Simulation summary

r2SCAN meta-GGA predicts that monoclinic lithium stannate (Li2SnO3) (C2/m, #12) has a ΔE_f of -2.1 eV atom⁻¹.
r2SCAN+rVV10 gives the (100) surface plane of tetragonal ZIS (ZnIn2S4) (I-4, #82) a semilocal ionisation potential IP = E_vac − E_V of 7.23 eV and an electron affinity E_ea calculated with a semilocal XC functional of 5.19 eV.
r2SCAN meta-GGA predicts that tetragonal Pt2O3F2 (I4_1, #80) (no spin) has a ΔE_f of -0.9 eV atom⁻¹.
In experiments on Mg2SnO4 (Fd-3m), the density is 4.74 g/cm³. r2SCAN meta-GGA gives inverse spinel magnesium orthostannate (Imma, #74) a volumetric mass density of 4.76 g/cm^3, an E_compound − E_competing phases of 10 meV per atom and a cohesive energy per atom of 5.08 eV atom⁻¹.
DFT (PBE) predicts that hexagonal CsNi3Sn5 (P6/mmm, #191) has a volume of 27 Å³ per atom.
ΔSCF with r2SCAN (spin-purified singlet) predicts that hexagonal boron nitride with substitutional carbon at B(-1,-1), B(0,0), B(1,1), N(-1,-1), N(-2,-2) and N(0,0), oxygen at N(-1,0) and beryllium at B(1,0) under an applied strain of (+1.8%, +1.8%) has a zero-phonon line (ZPL) of 2.548 eV.
DFT (PBEsol) gives a contact with 2 atomic layers of AlP sandwiched between Ir and GaP(110) a common logarithm of the midgap density of states (DOS) of 13.39 per eV and cm² and a work of separation (WoS) of 2.29 J/m^2.
r2SCAN+rVV10 gives orthorhombic CsAgBr2 (Cmcm, #63) a ΔE_f of -1.3 eV atom⁻¹.
r2SCAN meta-GGA predicts that orthorhombic BaAl3 (Pmmm, #47) has a volumetric mass density of 3.46 g/cm^3, an E_compound − E_competing phases of 36 meV per atom, a cohesive energy per atom of 3.46 eV atom⁻¹ and a D(E_F) of 0.40 per eV per atom.
HSE06+D3 predicts that Tl2O (R-3m) has a net spin moment of 0.0 μB/atom.
r2SCAN+D4 gives tetragonal thorium nitride chloride (ThNCl) (P4/nmm, #129) a volume of 19 Å³ per atom.
Measurements on Pb2MgTeO6 (Fm-3m) find a volume of 12.79 Å³/atom (diffraction). r2SCAN+rVV10 predicts that Pb2MgTeO6 (Fm-3m) has a volume of 13 Å³ per atom.
r2SCAN meta-GGA gives LaNiSi (Pnma) (no spin) a volumetric mass density of 6.73 g/cm^3, a cohesive energy per atom of 5.09 eV atom⁻¹ and a D(E_F) of 0.591 per eV per atom.
band alignment in G0W0 (on r2SCAN's bands) predicts that trigonal CaPbTeO6(0001) surface (P312, #149) has a G₀W₀ ionisation potential (IP) of 7.39 eV and a G0W0 electron affinity of the most stable surface of 3.47 eV.
vdW-DF3-opt2 predicts that elpasolite cesium sodium bismuth chloride(100) surface has a surface energy σ of 0.3 J/m^2.
r2SCAN meta-GGA predicts that rhombohedral Ba3AlSnF5 (R-3m, #166) has a volumetric mass density of 4.87 g/cm^3 and a cohesive energy per atom of 4.94 eV atom⁻¹.